Calculated properties

According to GGA-PBE, an isolated sheet of Sn3GeSSe7 (+1% biaxial strain in its plane) has a theoretical energy band gap of 0.55 eV.
At the GGA-PBE level, ZrTiN2 (#166) (at 5 GPa) shows a theoretical energy band gap of 0.00 eV.
At the PBE0@PBE level, Sn2Ge2SeS2Te (#6) (+0.8% uniaxial strain along [001]) shows a theoretical energy band gap of 1.29 eV.
According to GW (G0W0@PBE), CuAsPCl (#156) (remark: doubtful: the step to a band edge, which was taken from another method's bands, may not hold here) has a theoretical energy band gap of 0.43 eV.
When Mg0.5Zn0.5O (alloy) is measured, the band gap is 4.5 eV (film, metastable solid solution). According to HSEsol, MgZnO2 (#115) (at 5 GPa) has a theoretical energy band gap of 3.72 eV.
As measured, CuI (F-43m) has a band gap of 3.12 eV. At the GFN1-xTB (tight binding) level, gamma-copper monoiodide shows a theoretical energy band gap of 2.68 eV.
Experimentally, unstrained AlSb (zincblende, F-43m) has a band gap of 1.62 eV. At the HSE06@PBE level, wurtzite AlSb (P63mc) (+2.4% biaxial strain in the (0001) plane) shows a theoretical energy band gap of 1.07 eV.
At the B3LYP level, CdBi4Te7 (#164) (at 4 GPa) shows a theoretical energy band gap of 0.89 eV.
At the GGA-PBEsol level, Ti2CoCu (#123) (+2% biaxial strain in the (100) plane, other dimensions held) shows a theoretical energy band gap of 0.00 eV.
According to HSE06@PBE, Al4PAs3 (#215) has a theoretical energy band gap of 2.00 eV.
According to GGA-PBE, GeSiO4 (#5) (-3.6% biaxial strain in the (001) plane, other dimensions held) has a theoretical energy band gap of 4.22 eV.
At the HSE06@PBE level, Na2Be2O3 (#14) (+1.12% shear strain between [001] and [010]) shows a theoretical energy band gap of 6.18 eV.
According to PBE0, Pb2TiSnO6 (#225) has a theoretical energy band gap of 4.89 eV.
According to LDA, GaAlSb2 (#156) (-1.5% biaxial strain in the (10-10) plane) has a theoretical energy band gap of 0.34 eV.
In the lab, PbSnO3 (Fd-3m) shows a band gap of 2.8 eV (powder, UV-vis diffuse reflectance). According to GW (G0W0@PBE), cubic perovskite lead metastannate (#221) has a theoretical energy band gap of 2.08 eV.
According to PBE0@PBE, ZrSn3Se8 (#164) (-1.5% biaxial strain in the (0001) plane) has a theoretical energy band gap of 1.63 eV.
At the rSCAN level, SnMoSe4 (#156) (on the lattice of SnMoS4) shows a theoretical energy band gap of 0.00 eV.
At the r²SCAN level, Pb2Zn2SeTe3 (#160) shows a theoretical energy band gap of 0.98 eV.
According to HSE06@PBE, NaLaZr2O6 (#225) (remark: doubtful) has a theoretical energy band gap of 4.71 eV.
At the HSE06@PBE level, In4SeS3 (#164) shows a theoretical energy band gap of 1.44 eV.
According to r²SCAN, wurtzite manganese mononitride (+2% biaxial strain in the (0001) plane, other dimensions held) has a theoretical energy band gap of 0.00 eV.
According to HSE06@PBE, RbLaAsCl (R3m) has a theoretical energy band gap of 2.61 eV.
At the r²SCAN level, AuSbO2 (#166) (at 10 GPa) shows a theoretical energy band gap of 0.00 eV.
At the HSE06@PBE level, an isolated sheet of InSb3Te6 shows a theoretical energy band gap of 0.55 eV.